DFT results

Calculations on Se substituting for Sb in In7As5Sb2 (C2/m) (1 in 4) with HSE06 yield a substitution energy of -1.47 eV. Calculations on SrCF (C2/m, No. 12) with PBEsol (remark: without LO-TO splitting) yield a highest Γ-point phonon frequency of 1889 cm-1. Calculations on Ga_Si in NbCoSi (P4/nmm, No. 129) (1/8 substitution) with SOGGA yield an average DOS within approximately ±0.4 eV of the Fermi level of 0.528 states/eV per atom. With r2SCAN, we obtain for S_Sn (q = 0) in PbSnS₂ (P-1, No. 2) (32 atoms/cell) a mean outward relaxation of the nearest neighbours around the defect of 0.245 angstrom. With PBEsol, we obtain for V_Mg (q = 0) (site 1 of 3) in CsMg₃CdAs₃ (Pmm2, No. 25) (32 atoms/cell) a calculated largest energy gap near the Fermi level of 1.079 eV and a calculated occupied-unoccupied gap of 0.000 eV. With PBEsol, we obtain for CoNi₅ (P2/m, No. 10) a V/N of 10.4 Å³ per atom. With HISS, we obtain for V_S (q = 0) (next to 6 Ti) in ZrTi₃C₂S₂ (P3m1, No. 156) (32 atoms/cell) an average DOS within approximately ±0.4 eV of the Fermi level of 0.264 states/eV per atom. With r2SCAN, we obtain for Sb substituting for Pt (site 1 of 2) in Pt3Al (I4/mcm) (1 in 24) an average DOS within approximately ±0.4 eV of the Fermi level of 0.376 states/eV per atom. With PBEsol, we obtain for P substituting for S (site 1 of 6) in PbCd5S6 (Pm) (1 in 12) (remark: doubtful) a cell spin magnetic moment of 0.181 Bohr magnetons and a largest local magnetic moment (spin contribution) of 0.022 Bohr magnetons. Calculations on V_Mn (q = 0) in Cu₂MnSbS₄ (I-42m, No. 121) (32 atoms/cell) with HISS yield a cell spin magnetic moment of 13 Bohr magnetons and a largest local magnetic moment (spin contribution) of 4.487 Bohr magnetons. With r2SCAN, we obtain for Srᵢ (q = 0) in Sr₃RhN₃ (P6₃/m, No. 176) (28-atom supercell, referenced to the pure elements) a formation enthalpy of 1.65 eV. With PET-OMAD-S (machine-learned potential), we obtain for In_Ge (next to 1 Ge and 3 Si) in Ge₃Si₇C₂ (P3m1, No. 156) (1/12 substitution) a substitution energy of 1.45 eV. Calculations on the (10-10) surface plane of ScAuSn (P6₃mc, No. 186) (15.7 Å thick layer) with HSEsol (remark: doubtful: it includes the strain energy of another functional's geometry) yield a γ_surf of 1.60 J/m2. Calculations on Co_Ca in powellite (CaMoO₄) (Co doping level: 10%) with B1WC yield a calculated largest energy gap near the Fermi level of 4.013 eV, a calculated occupied-unoccupied gap of 4.013 eV, a cell spin magnetic moment of 3 Bohr magnetons and a largest local magnetic moment (spin contribution) of 2.727 Bohr magnetons. When undoped CaMoO4 (tetragonal scheelite, I41/a) is measured, the band gap is 3.79 eV (powder, UV-vis diffuse reflectance). Calculations on Ac₂GeI₂ (C2/m, No. 12) with rev-vdW-DF2 yield a unit-cell parameter a of 8.019 angstrom, a lattice parameter b of 4.637 angstrom, a c of 11.29 angstrom, a density of 6.356 g/cm3, a nearest-neighbor distance averaged over all atoms of 3.275 angstrom and an average distance between Ge and its 6 nearest neighbours of 3.185 angstrom. With r2SCAN+rVV10, we obtain for the (110) surface of ScHfRuCo (F-43m) (4.4 Å film) an average DOS within approximately ±0.2 eV of the Fermi level of 0.668 states/eV per atom. With PBEsol, we obtain for V_Zn (q = 0) (next to 2 S and 2 Se) in Cd₃Zn₃S₄Se₂ (P-4m2, No. 115) (24 atoms/cell) (remark: doubtful: the moment doesn't fit the electron count, so bands are partly filled on this k-mesh) a cell spin magnetic moment of 0.751 Bohr magnetons and a largest local magnetic moment (spin contribution) of 0.164 Bohr magnetons. Calculations on Mg₃RhIn₃ (P6₃/mmc, No. 194) with r2SCAN yield an average DOS within approximately ±0.4 eV of the Fermi level of 0.355 states/eV per atom. With r2SCAN, we obtain for Ga₂Al₆N₆AsP (Cm, No. 8) an E_mix (ref. GaAl₃N₃As and GaAl₃N₃P, both Pm) of 1.347 meV atom⁻¹. With PET-OMat-S (machine-learned potential), we obtain for Ca₂CoCuO₄ (Cmmm, No. 65) a V/N of 12.4 Å³ per atom. Calculations on Cr substituting for V in MgV2O4 (I41/amd) (1 in 8) with PBEsol (remark: doubtful: the cell isn't fully relaxed) yield an average DOS within approximately ±0.4 eV of the Fermi level of 0.622 states/eV per atom, a degree of spin polarisation around EF of -4.43 %, a cell spin magnetic moment of 1.048 Bohr magnetons and a largest local magnetic moment (spin contribution) of 2.381 Bohr magnetons. Calculations on V_W (q = 0) (next to 6 Te) in W₃Se₂Te₄ (P-6m2, No. 187) (36-atom supercell, referenced to the pure elements) with r2SCAN (remark: doubtful: it includes the strain energy of another functional's geometry) yield a formation enthalpy of 2.32 eV. Calculations on Ni₂CuAl₂ (R3m, No. 160) with PET-OMat-S (machine-learned potential) yield an elastic stiffness coefficient c44 of 56.24 GPa, a VRH Poisson's ratio of 0.322, a longitudinal sound speed in the polycrystalline material of 5.736 km s⁻¹, an aggregate shear-wave velocity VS of 2.938 km s⁻¹ and a Debye temperature ΘD from the average sound velocity of 422.5 K. With PBEsol, we obtain for the (110) surface plane of Ba₂Ta₂O₇ (C2/m, No. 12) (12.4 Å thick layer) an E_vac − E_CBM of 2.16 eV. With MACE-MPA-0 (machine-learned potential), we obtain for Sn substituting for Hf (15-fold site) in Hf3Se (Cmcm) (1 in 18) a substitution energy of 0.33 eV. Calculations on NiCu₅ (P-3m1, No. 164) with MACE-MPA-0 (machine-learned potential) yield a V/N of 11.8 Å³ per atom. Calculations on V_Pd (q = 0) (site 1 of 2) in Pd₂SnTe₃Se₃ (Cm, No. 8) (27-atom supercell, referenced to the pure elements) with MS-B86bl (remark: doubtful: it includes the strain energy of another functional's geometry) yield a formation enthalpy of 1.49 eV. Calculations on N_C (4-fold site) in GeSi₃C₃Sn (Amm2, No. 38) (1/12 substitution) with r2SCAN-L yield an average DOS within approximately ±0.4 eV of the Fermi level of 0.065 states/eV per atom. With r2SCAN, we obtain for Ni5Ge (C2/m) a net spin moment of 0.28 Bohr magnetons per atom. With PBEsol+DMFT, we obtain for Ta₇NbN₈ (P-6m2, No. 187) a largest paramagnetic-state d-shell local moment at long times of 0.000 Bohr magnetons, a max. d-shell μ_inst of 1.567 Bohr magnetons and a mass enhancement m*/m of 1.010. Calculations on Sc_Y (q = 0) in YSc₂O₄ (Cmcm, No. 63) (42 atoms/cell) with r2SCAN yield an average DOS within approximately ±0.4 eV of the Fermi level of 0.234 states/eV per atom. With PET-OMat-S (machine-learned potential), we obtain for Ba₂SrIn (I-4, No. 82) a lowest optical phonon frequency at Γ (imaginary shown as negative) of 24.26 cm-1.